Au4Pb2P3Sb [Cm, monoclinic], uniaxial strain ∥ [100]: -2%
functional: PET-MAD-S 1.6 (machine-learned potential)
V/N: 23.4 Å^3/atom

Mn2SSe [P-6m2, hexagonal], at p = 20 GPa
functional: PET-OMat-S (machine-learned potential)
V/N: 12.4 Å^3/atom

CdCuO2 [R3m, rhombohedral]
functional: WC
V/N: 13.5 Å^3/atom

PbHgSe2 [P-6m2, hexagonal], at p = 0.5 GPa
functional: PBE+D3(BJ)
V/N: 33.1 Å^3/atom

YW2Fe10 [Immm, orthorhombic]
functional: PBE
V/N: 13.3 Å^3/atom

WMo2Al [Ama2, orthorhombic], uniaxial strain ∥ [001]: +2.4%
functional: PBEsol
V/N: 15.2 Å^3/atom

Cd5HgTe6 [C2/m]
functional: PET-MAD-S 1.6 (machine-learned potential)
V/N: 29.6 Å^3/atom

MnSe (manganese(II) selenide) [R-3m, rhombohedral]
functional: PET-OMat-S (machine-learned potential)
V/N: 19.9 Å^3/atom
measured: MnSe (P63mc): volume = 24.70 Å³/atom (diffraction)

InS (indium monosulfide) [R3m, rhombohedral]
functional: LDA
V/N: 25.0 Å^3/atom
measured: InS (Pnnm): volume = 23.29 Å³/atom (diffraction)

NbCo6Ge6 [P6/mmm]
functional: PBEsol
V/N: 12.6 Å^3/atom

SnH4 (tin tetrahydride) [Cmcm, orthorhombic]
functional: PBEsol
V/N: 10.2 Å^3/atom

CaLa2BiO6 [R-3, rhombohedral]
functional: PBE
V/N: 17.3 Å^3/atom

CuAlTe2 [I-42d]
functional: PBE
V/N: 28.2 Å^3/atom

Cs2PbSnI6 [P4/m, tetragonal], (001) biaxial strain, ε = -1.2%
functional: PBEsol
V/N: 45.4 Å^3/atom

diamond-cubic Ge [Fd-3m]
functional: r2SCAN
V/N: 22.9 Å^3/atom
measured: volume = 22.63 Å³/atom (diffraction)

Ag2Ni3SbO8 [R-3m, rhombohedral], at p = 8 GPa
functional: PBEsol
V/N: 10.8 Å^3/atom

SnPtS4 [P3m1]
functional: r²SCAN+D3(BJ)
V/N: 21.1 Å^3/atom

BaHg2As2 [I4/mmm, tetragonal]
functional: PET-OMat-S (machine-learned potential)
V/N: 28.3 Å^3/atom

rutile tungsten dioxide [P42/mnm, tetragonal]
functional: WC
V/N: 11.0 Å^3/atom
measured: WO2 (P21/c): volume = 11.09 Å³/atom (diffraction)

SiGe7 [P-43m, cubic], (001) biaxial strain, ε = -0.5%
functional: PBE
V/N: 23.2 Å^3/atom

BaMn2P2O8 [P-3, trigonal]
functional: PBE+U
V/N: 16.5 Å^3/atom

AlTaSe4 [P-6m2, hexagonal], at p = 1 GPa
functional: optB88-vdW
V/N: 21.9 Å^3/atom

InAl3PAs3 [Pm]
functional: PET-OMAD-S (machine-learned potential)
V/N: 23.4 Å^3/atom

Mn2CoNi [P2/m, monoclinic], (001) biaxial strain, ε = +2.4%
functional: SevenNet-0 (machine-learned potential)
V/N: 11.0 Å^3/atom